rev-vdW-DF2 run on V2S5 in P21/m, +0.5% uniaxial strain along [010] finished: average volume per atom = 20 Å³ per atom
r²SCAN+SOC run on Hf4Ru5In in P4/mmm, No. 123 finished: average volume per atom = 17 Å³ per atom
PBEsol run on CrMnPt6 in P4/mmm, No. 123, -2% biaxial strain in the (110) plane finished: average volume per atom = 14 Å³ per atom
r²SCAN run on A15 Nb3Al, at 1.5 GPa finished: average volume per atom = 17 Å³ per atom
PET-OMat-S (machine-learned potential) run on In4AlN3As2 in Cm, No. 8 finished: average volume per atom = 19 Å³ per atom
PET-OMAD-S (machine-learned potential) run on InGeP in P6_3mc, No. 186, -4.5% biaxial strain in the (11-20) plane finished: average volume per atom = 20 Å³ per atom
PET-MAD-S 1.6+D3(BJ) (machine-learned potential) run on MgHg3SeTe3 in R3m, No. 160 finished: average volume per atom = 33 Å³ per atom
PET-OMat-S (machine-learned potential) run on Sr3Ca3Zn2 in Pmm2 finished: average volume per atom = 38 Å³ per atom
PBEsol run on Ni2PtCu4Al3 in P3m1, No. 156, at 16 GPa finished: average volume per atom = 12 Å³ per atom
r²SCAN run on La3LuIn4 in P4/mmm finished: average volume per atom = 29 Å³ per atom
EAM (force field) run on Fe4Pd4Ni in I4/mmm finished: average volume per atom = 13 Å³ per atom
HSE06 run on BaIrRh2In4 in R-3m, No. 166 finished: average volume per atom = 23 Å³ per atom
r²SCAN run on YCo3Ni2 in P6/mmm, spins parallel (remark: doubtful) finished: average volume per atom = 14 Å³ per atom
rVV10 run on CBr3F3Ge in C2/m, No. 12, at 1 GPa finished: average volume per atom = 22 Å³ per atom
PBEsol run on Nb6Fe7 in R-3m, No. 166, at 2 GPa finished: average volume per atom = 13 Å³ per atom
PBEsol run on CuPt-ordered In2AsSb in R3m, at 6 GPa finished: average volume per atom = 28 Å³ per atom
PET-OMat-S (machine-learned potential) run on MgZn6Te7 in R3m, No. 160, +2.25% biaxial strain in the (11-20) plane finished: average volume per atom = 31 Å³ per atom
rev-vdW-DF2 run on TiSTe in P3m1 finished: average volume per atom = 23 Å³ per atom
HSE06 run on anti-rutile Ti2N finished: average volume per atom = 12 Å³ per atom; vs lab value: volume 12.37 Å³/atom (diffraction)
HSE06+D3(BJ) run on C8H6S2 in P2_1/c, No. 14 finished: average volume per atom = 11 Å³ per atom; vs lab value: volume 11.96 Å³/atom (173 K, diffraction)
HSE06+D3 run on AgCN in R3m, No. 160, -0.5% biaxial strain in the (11-20) plane finished: average volume per atom = 20 Å³ per atom
PBEsol run on CdZn5Se4Te2 in P31m, No. 157, -0.8% biaxial strain in the (0001) plane finished: average volume per atom = 25 Å³ per atom
PET-OMat-S (machine-learned potential) run on Rb2KAg3Sb2 in R-3m, No. 166, -2% biaxial strain in the (10-10) plane finished: average volume per atom = 34 Å³ per atom
MACE-MPA-0 (machine-learned potential) run on Li2HgSiS3Se in Cm, No. 8 finished: average volume per atom = 22 Å³ per atom